Calculated properties

hybrid DFT (HSE06) predicts that tetragonal MnCoSe2 (P-4m2, no. 115) (remark: doubtful) has a max. atomic spin moment ms of 4.093 μB.
optPBE-vdW predicts that orthorhombic LaCrCl3F3 (Fmm2, no. 42) has a max. atomic spin moment ms of 2.801 μB.
hybrid DFT (HSE06) gives monoclinic Ca2FeMoO6 (P2_1/c, no. 14) (remark: doubtful) a max. atomic spin moment ms of 4.115 μB. Experimentally, it has an ordered moment of 4 μB (for Fe, neutron diffraction).
hybrid DFT (HSE06) gives trigonal BaOsCoO6(11-20) surface (P312, no. 149) (5.1 Å film) a max. atomic spin moment ms of 2.789 μB.
DFT (r2SCAN) predicts that monoclinic Mg2VBr6 (C2/m, no. 12) has a max. atomic spin moment ms of 2.663 μB.
optB86b-vdW+U predicts that monoclinic CoC4N2H8O4 (C2/m, no. 12) has a max. atomic spin moment ms of 2.739 μB.
hybrid DFT (HSE06) gives Cu2Cr3SbSe8 (R-3m) a max. atomic spin moment ms of 3.118 μB.
DFT-PBEsol predicts that the (110) surface of LiMnF4 (P21/c) (8.5 Å film) has a max. atomic spin moment ms of 3.351 μB.
r²SCAN+D3(BJ)-ATM predicts that Ru replacing Ta (RuTa) in double perovskite Sr2YTaO6 (1 in 4) (remark: doubtful: differences from other cells or methods may come from unequal k-meshes, smearings or other settings) has a max. atomic spin moment ms of 1.806 μB.
LC-ωPBE gives monoclinic GdBiSO2 (Cm, no. 8) a max. atomic spin moment ms of 6.809 μB.
DFT-PBEsol gives monoclinic Cs2PuO2Cl4(0 0 1) surface (C2/m, no. 12) (5.9 Å film) (remark: doubtful: the run may have ended in a false, metastable or unconverged electronic or spin state) a max. atomic spin moment ms of 1.668 μB.
vdW-DF-C09 predicts that rhombohedral Sb13SeTe21 (R3, no. 146) (remark: doubtful: the moment doesn't fit the electron count, so bands are partly filled on this k-mesh) has a max. atomic spin moment ms of 0.128 μB.
hybrid DFT (HSE06) predicts that P replacing Te (PTe) (next to 6 Ca) in trigonal SrCa2Te3 (P-3m1, no. 164) (16.7% P) (remark: doubtful: differences from other cells or methods may come from unequal k-meshes, smearings or other settings) has a max. atomic spin moment ms of 0.621 μB.
DFT (r2SCAN) predicts that the (001) surface of MoSn2O6 (P42/mnm) (9.7 Å film) (remark: doubtful) has a max. atomic spin moment ms of 0.000 μB.
DFT (r2SCAN) gives BaFeTeO6 (P312) (remark: doubtful: the run may have ended in a false, metastable or unconverged electronic or spin state) a max. atomic spin moment ms of 3.384 μB.
hybrid DFT (HSE06) gives orthorhombic In2CrTeO8(0 1 0) surface (Cmmm, no. 65) (6.9 Å film) a max. atomic spin moment ms of 1.850 μB.
LDA+U gives rhombohedral LiLa2FeO6 (R-3, no. 148) (remark: not the ground state) a max. atomic spin moment ms of 2.909 μB.
DFT (r2SCAN) predicts that orthorhombic Rb2AgVSe4(1 0 0) surface (Fddd, no. 70) (7.4 Å film) has a max. atomic spin moment ms of 2.139 μB.
DFT (r2SCAN) gives Ru replacing Ge (RuGe) in orthorhombic ZnGeO3 (Pnma, no. 62) (1 in 8) (remark: doubtful: two programs disagree under PBEsol) a max. atomic spin moment ms of 1.250 μB.
SCAN+rVV10 gives pyrite-type FeF2 a max. atomic spin moment ms of 3.727 μB. Experiment gives FeF2 (rutile, P42/mnm) an ordered moment of 3.93 μB (single crystal, for Fe, high-energy nonresonant magnetic x-ray diffraction).
HISS gives vanadium replacing Nb (site 2 of 2) in trigonal Nb2W2S5Te3 (P3m1, no. 156) (1 in 6) a max. atomic spin moment ms of 1.936 μB.
PBEsol+SOC predicts that orthorhombic TiVO4 (Imm2, no. 44) has a max. atomic spin moment ms of 0.912 μB and a magnitude of the largest atomic orbital magnetic moment of 0.032 μB.
DFT-PBEsol predicts that In2MnTeO8 (Cmmm) has a max. atomic spin moment ms of 2.493 μB.
DFT-PBEsol predicts that RbCuCl3 (C2/c) has a max. atomic spin moment ms of 0.506 μB.
DFT (r2SCAN) predicts that the (100) surface of Na3VBr6 (C2) (6.7 Å film) has a max. atomic spin moment ms of 1.884 μB.
optB86b-vdW gives rhombohedral PtNiF2(11-20) surface (R-3m, no. 166) (8.4 Å film) a max. atomic spin moment ms of 1.648 μB.
DFT (r2SCAN) predicts that triclinic Fe4P2O11 (P-1, no. 2) (remark: not the ground state) has a max. atomic spin moment ms of 4.187 μB.
DFT (LDA) gives rhombohedral Si31Cl (R3m, no. 160) (remark: doubtful) a max. atomic spin moment ms of 0.022 μB.
DFT-PBEsol predicts that orthorhombic ZnVO3 (Cmcm, no. 63) has a max. atomic spin moment ms of 0.755 μB.
HSE06+D3(BJ) predicts that O replacing N (O_N) in triclinic VNCl4 (P-1, no. 2) (1 in 6) (remark: doubtful: differences from other cells or methods may come from unequal k-meshes, smearings or other settings) has a max. atomic spin moment ms of 0.854 μB.
sX-LDA gives orthorhombic SmRhO3 (Pnma, no. 62) a max. atomic spin moment ms of 4.842 μB.
hybrid DFT (HSE06) predicts that a neutral Rh antisite on the Ni site (RhNi) (site 2 of 2) in hexagonal FeRhNi6 (P-6m2, no. 187) (24-atom cell) has a max. atomic spin moment ms of 3.473 μB.